MgHgZnS₃ (P3m1) by HSE06 → calculated VBM–CBM gap 1.99 eV
TiNbAl4 (Amm2) by PET-MAD-S 1.6 (machine-learned potential) → compression modulus 114 GPa
KNbSe₂ (P6₃/mmc), biaxially strained by -1% in the (0001) plane by PBE → strain energy per atom 2.105 meV/atom, mean in-plane normal stress in the tension-positive convention -1.355 GPa
Cu (Fm-3m) by PBEsol → unit-cell edge length a 3.577 Å, ρ 9.224 g/cc, average nearest-neighbor distance 2.529 Å; vs experiment: a = 3.615 Å (ccp), density 8.94 g/cm³ (fcc)
ZnCdGa₄O₈ (F4̄3m) by MACE-MPA-0 (machine-learned potential) (remark: without LO-TO splitting) → highest Γ-point phonon frequency 701 cm⁻¹
WMoS4 (P-6m2), +1.5% biaxial strain in the (0001) plane by optB88-vdW → calculated Eg (direct) 1.386 eV; vs experiment: unstrained WMoS4 (alloy, P63/mmc): smallest direct gap 1.85 eV (photoluminescence)
Cu₃Ni (Pm3̄m) by PBEsol → average DOS within approximately ±0.2 eV of the Fermi level 0.520 states/eV per atom, Hill-averaged shear modulus GH 59.91 GPa, E_Hill 161.9 GPa, stiffness matrix element C11 219.1 GPa, stiffness matrix element C12 162.5 GPa, stiffness matrix element C44 98.39 GPa
yttrium chloride, 2D sheet, in the InCl₃ lattice by PBE0@PBE → calculated VBM–CBM gap 6.91 eV
antimony telluride, 2D sheet by PBE → E_vac − E_CBM 4.34 eV
WReSSe3, sheet by RPBE+SOC (remark: doubtful) → work function φ 3.99 eV
AgIn (R-3m) by PBEsol → average DOS within approximately ±0.2 eV of the Fermi level 0.362 states/eV per atom, Fermi velocity averaged over the Fermi surface 11.55 10⁵ m/s, E − E(P4/mmm) 4.64 meV/atom
BiIn₂GaO₆ (R3) by LDA → atomic volume 12.2 Å³/atom
beta-germanium telluride by CHGNet 0.3.0 (machine-learned potential) → longitudinal sound velocity vl (polycrystalline) 2.896 km/s, transverse acoustic velocity vT in polycrystalline form 0.885 km/s, θD from the mean sound velocity 99.82 K; vs experiment: GeTe (R3m): longitudinal speed of sound 3.3 km/s (polycrystal, resonant ultrasound spectroscopy), transverse speed of sound 1.74 km/s (polycrystal, 300 K, resonant ultrasound); GeTe (trigonal, distorted NaCl, R3m): Debye temperature 205 K (calorimetric, three-dimensional Debye fit, 50 K to room temperature)
InGa5N6 (Cm), -0.5% biaxial strain in the (001) plane by PBEsol → maximum first-shell N–neighbour separation r_max 2.127 Å, strain component in the direction normal to (001) 0.340 %
CoPtSi₂ (P2₁) by MACE-MPA-0 (machine-learned potential) (remark: without LO-TO splitting) → highest Γ-point phonon frequency 341 cm⁻¹
Co₂Ni₂GeSi₃ (Pm), biaxially strained by +1.5% in the (001) plane by PBE → maximum first-shell Ni–neighbour separation r_max 2.824 Å, strain component in the direction normal to (001) -1.370 %